Ba₃V₄O₁₃ (space group C2/c)
functional: DFT-HSE06
volume per atom: 17 Å³ per atom
experiment: volume 16.68 Å³/atom (diffraction)

BaLa5AlSiN2 (space group P4/mmm)
functional: DFT-r2SCAN
total magnetic moment per atom: 0.0 Bohr magnetons per atom

Pa₂CCl (space group R-3m)
functional: r2SCAN+rVV10
bulk modulus B0: 113 GPa

K₂Sr₂Te₃ (space group R-3m)
functional: vdW-DF-cx
volume per atom: 37 Å³ per atom

AsSeCl (space group P2₁/c)
functional: r2SCAN+rVV10
mass per unit volume: 3.82 g/cc
decomposition energy (negative if stable): 32 meV atom⁻¹
cohesion energy: 2.80 eV per atom

Zr₄Co₂N (space group Fd-3m)
functional: DFT-r2SCAN
volume per atom: 16 Å³ per atom

InTi₄S₈ (space group R-3m)
functional: DFT-r2SCAN
ΔEf: -1.4 eV per atom

YTiNb2S6 (space group P6322)
functional: DFT-r2SCAN
total magnetic moment per atom: 0.0 Bohr magnetons per atom